DFT results

TiCo₄Al₃ [I4/mmm, tetragonal], at p = 9 GPa | DFT-PBEsol | volume: 11.2 Å³ per atom
Hg₃BiI₃ [Pm, monoclinic], [010] axis strained uniaxially by -1.5% | DFT-PBEsol | volume: 38.7 Å³ per atom
V8O15 [P-1] | DFT-PBEsol | calculated band gap: 0.00 eV
AlGaTe₂ [Cm, monoclinic], under biaxial strain of -1.5% in the (001) plane | HSE06+D3 (remark: doubtful) | electron effective mass: 0.27 electron masses
MnCoGe [P-62m, hexagonal] | LDA (VWN) | density of states within about 0.2 eV of the Fermi level: 0.693 states/eV per atom | spin polarisation near the Fermi level: -21.13 % | largest spin moment on one atom: 3.004 μB; vs experiment: MnCoGe (hexagonal Ni2In-type, P63/mmc): ordered moment = 2.4 μB (for Mn, NMR)
CdI2-type SnSe₂ | rVV10 | energy relative to the I4/mcm structure: -50.14 meV/atom
SnPtO₄ [P2/m, monoclinic] | SevenNet-l3i5 (machine-learned potential) (remark: doubtful) | lowest optical phonon at the zone centre (negative if imaginary): 74.92 cm⁻¹
Au₂Ge [Fm-3m, cubic] | BLYP | bulk modulus: 59 GPa
Pb₂CuInO₃S [P4/nmm, tetragonal] | DFT-r2SCAN | hole mass (harmonic mean over directions): 2.192 m_e | median energy of the optical transitions: 4.492 eV
Mg4Fe6MoO16 [Fmm2] | PBE+U | calculated gap between filled and empty bands at the mesh's k-points, which can be wider than the band gap (0 if under 0.1 eV): 2.83 eV
NbCo2Si [Fm-3m] | PBEsol+DMFT | largest lasting moment of a d shell in the paramagnet: 0.533 μB | largest instantaneous moment of a d shell: 1.686 μB | mass enhancement of the quasiparticles: 1.821
Nb3VSe10 [Pm] | LAK | calculated band gap: 0.00 eV
TiAl3-type VPt₃, under biaxial strain of +1.5% in the (100) plane | PBEsol+DMFT | largest lasting moment of a d shell in the paramagnet: 0.675 μB | largest instantaneous moment of a d shell: 1.989 μB | mass enhancement of the quasiparticles: 1.421
NdS₃ [Cmcm, orthorhombic] | HSE06+D3(BJ) | largest spin moment on one atom: 2.836 μB
CoAg₂Ni₆Cu₆ [Fmm2, orthorhombic], at p = 6 GPa | DFT-PBEsol | lattice constant a: 3.587 Å | lattice constant b: 10.77 Å | lattice constant c: 17.48 Å | density: 9.915 g/cm³ | mean distance to the nearest neighbour: 2.436 Å | shortest distance from Ag to its first shell of neighbours: 2.503 Å
C7H6N4S [P-1], at 0.5 GPa | r²SCAN+D3(BJ) | lowest optical phonon at the zone centre (negative if imaginary): 53.74 cm⁻¹
Nb6CuAsP [P-6], +2.4% biaxial strain in the (0001) plane, other dimensions held | DFT-r2SCAN | mean distance to the nearest neighbour: 2.594 Å | shortest distance from Cu to its first shell of neighbours: 2.562 Å | longest distance from Cu to its first shell of neighbours: 2.562 Å
HgB₂C₈N₈ [P-3m1, trigonal], lattice parameters set to ZnB₂C₈N₈ values | PET-MAD-S 1.6+D3(BJ) (machine-learned potential) | bulk modulus: 22 GPa
K₂CeAg₂S₄ [C2/m, monoclinic], [001] axis strained uniaxially by -4.5% | DFT-r2SCAN | volume: 24.0 Å³ per atom
AuRh7 [Fm-3m], +2.4% uniaxial strain along [110] | DFT-PBEsol | volume: 14.1 Å³ per atom
CaAgO2 [P4/mmm] | BLYP (remark: doubtful: it includes the strain energy of another functional's geometry) | formation energy: -1.62 eV per atom
PuSe [Pm-3m, cubic] | DFT-HSE06 (remark: doubtful; without LO-TO splitting) | highest zone-center phonon: 109 cm⁻¹
rutile VO₂ [P4₂/mnm, tetragonal], [110] axis strained uniaxially by -3% | DFT-PBEsol | magnetic moment: 0.33 μB per atom
Mg₃Cd₃Se₅Te [P3m1, trigonal] | HLE16 | calculated band gap: 1.68 eV